{"formula": "Sc3AsO6", "sg": "P-3", "xc": "r2SCAN+D4", "atomic volume [A^3/atom]": 12.9}
{"formula": "Pd4Cu3In", "sg": "P4/mmm", "xc": "r2SCAN", "atomic volume [A^3/atom]": 14.2}
{"formula": "FeNi2P2", "sg": "P-4m2", "xc": "r2SCAN", "atomic volume [A^3/atom]": 11.7}
{"formula": "Cs2PbCl6", "sg": "P-3m1", "xc": "r2SCAN+rVV10", "atomic volume [A^3/atom]": 30.7, "measured": "Cs2PbCl6 (Fm-3m): volume 31.38 Å³/atom (diffraction)"}
{"formula": "beta-SnS", "xc": "vdW-DF3-opt2", "atomic volume [A^3/atom]": 24.0, "measured": "SnS (Pnma): volume 24.54 Å³/atom (diffraction)"}
{"formula": "SrO", "sg": "P6_3/mmc", "xc": "r2SCAN+rVV10", "atomic volume [A^3/atom]": 16.9, "measured": "SrO (Fm-3m): volume 17.19 Å³/atom (298 K, diffraction)"}
{"formula": "NaAgO2", "sg": "C2/m", "xc": "HSE06", "atomic volume [A^3/atom]": 13.2}
{"formula": "In3SnPSe3", "sg": "P3m1", "xc": "rev-vdW-DF2", "atomic volume [A^3/atom]": 29.4}